## Cu2GeSSe2 in No. 36
PET-OMat-S (machine-learned potential) results
formation energy: -0.25 eV/atom

## monoclinic GaTe in C2/m, +1.5% uniaxial strain along [010]
r2SCAN+D3(BJ) results
volume: 30.7 Å³/atom
experiment: unstrained GaTe (C2/m): volume = 29.94 Å³/atom (diffraction)

## zinc-blende CdTe in F-43m, at 3 GPa
PBEsol results
remark: without LO-TO splitting
highest zone-center phonon frequency: 158 cm-1
experiment: CdTe (F-43m) at ambient pressure: highest zone-centre phonon = 141 cm⁻¹ (Raman scattering)

## ordered RhCd0.5Zn1.5 in No. 65
PBEsol results
density of states within about 0.2 eV of the Fermi level: 0.328 states/eV per atom

## Pd2Ni in No. 139, uniaxial strain ∥ [001]: +3%
EAM (force field) results
remark: without LO-TO splitting
highest zone-center phonon frequency: 221 cm-1

## B4P3Sb in Amm2, +1.5% uniaxial strain along [001], other dimensions held
HSEsol results
theoretical smallest direct gap: 1.236 eV

## LaNiBi in F-43m, +1.2% shear strain between [001] and [110]
HSE06 results
theoretical band gap: 0.53 eV

## Zn3Pb3Se5Te in No. 156, in the Zn3Hg3Se5Te lattice
r2SCAN results
lowest optical phonon at the zone centre (negative if imaginary): -44.73 cm⁻¹

## NaO3 in P21
HISS results
remark: doubtful: it relaxed to a cell whose proportions differ from the given one's by over 8%
density of states within about 0.2 eV of the Fermi level: 0.553 states/eV per atom

## L12 Fe3Pt, under biaxial strain of +3% in the (111) plane
r2SCAN+SOC results
net magnetic moment: 2.35 μB/atom
experiment: unstrained Fe0.75Pt0.25 (Pm-3m): saturation moment per atom = 2.15 μB

## HfZrVN3 in No. 187
PBEsol+DMFT results
theoretical band gap: 0.00 eV

## Ti2Ru2CN in No. 44
r2SCAN results
formation energy: -0.56 eV/atom

## V3PtN in Pmmm
PBEsol results
elastic Debye temperature: 509.4 K

## YInV2O8 in I-4
PBEsol results
elastic Debye temperature: 453.3 K

## TaVTi4Ga2 in I4/mmm, -2% biaxial strain in the (001) plane
PBEsol results
net magnetic moment: 0.14 μB/atom

## Sc3C2 in No. 164, pressurized to 5 GPa
PBEsol results
density of states within about 0.2 eV of the Fermi level: 0.700 states/eV per atom

## Ag3SiF7 in No. 8, (100) biaxial strain, ε_∥ = +4.5%, ε_⊥ = 0
HSE06+BSE results
binding energy of the lowest direct exciton: 1.812 eV
energy of the lowest bright exciton: 2.100 eV

## hexagonal Na3Sb in No. 194
GW (G0W0@HSE06) results
theoretical smallest direct gap: 1.409 eV
experiment: band gap = 1.1 eV (α)

## WRu2Ga in No. 123
HSE06 results
elastic Debye temperature: 414.5 K

## Au3SbSeTe3 in No. 160
vdW-DF3-opt1 results
volume: 25.8 Å³/atom

## W3VSi2C6 in No. 156
r2SCAN results
volume: 11.8 Å³/atom

## LiTlHfF6 in No. 149
r2SCAN results
volume: 17.0 Å³/atom

## Nb2MoZn in No. 123
PBEsol results
elastic constant C33: 244.0 GPa
elastic constant C44: 80.98 GPa
Poisson's ratio (Hill average): 0.317
longitudinal speed of sound in a polycrystal: 5.723 km/s
transverse speed of sound in a polycrystal: 2.960 km/s
elastic Debye temperature: 391.3 K

## La2Ni4ZnGe3 in No. 115, in the La2Rh4ZnGe3 lattice
r2SCAN results
remark: without LO-TO splitting
highest zone-center phonon frequency: 191 cm-1

## LuScV2O8 in No. 82
HSE06 results
volume: 10.9 Å³/atom

## PdSeO3 in No. 11, (001) biaxial strain, ε_∥ = -2.4%, ε_⊥ = 0
HSE06 results
theoretical band gap: 2.64 eV
experiment: PdSeO3 (P21/m): optical gap = 2.71 eV (nanostructure, 2 layers, UV-vis absorption)

## YNbSe4 in No. 15
PBEsol results
formation energy: -1.11 eV/atom

## LaHf2Ni in No. 123
PET-OMat-S (machine-learned potential) results
shear modulus (Hill average): 31.46 GPa
Young's modulus (Hill average): 82.74 GPa
elastic constant C11: 137.0 GPa
elastic constant C12: 45.57 GPa
elastic constant C13: 52.72 GPa
elastic constant C33: 99.90 GPa

## Hf2VS2Se4 in P3m1
LDA results
density of states within about 0.2 eV of the Fermi level: 0.336 states/eV per atom
spin polarisation near the Fermi level: 78.75 %
largest spin moment on one atom: 1.147 μB

## RuIn2 in No. 123
PBEsol results
volume: 20.7 Å³/atom

## ZrFeRhGa in F-43m, +0.75% biaxial strain in the (001) plane
LDA (VWN) results
density of states within about 0.2 eV of the Fermi level: 0.185 states/eV per atom
mean Fermi velocity: 2.809 10⁵ m/s

## Hf2RhAu3 in P4mm, -1% uniaxial strain along [110]
LAK results
density of states within about 0.2 eV of the Fermi level: 0.417 states/eV per atom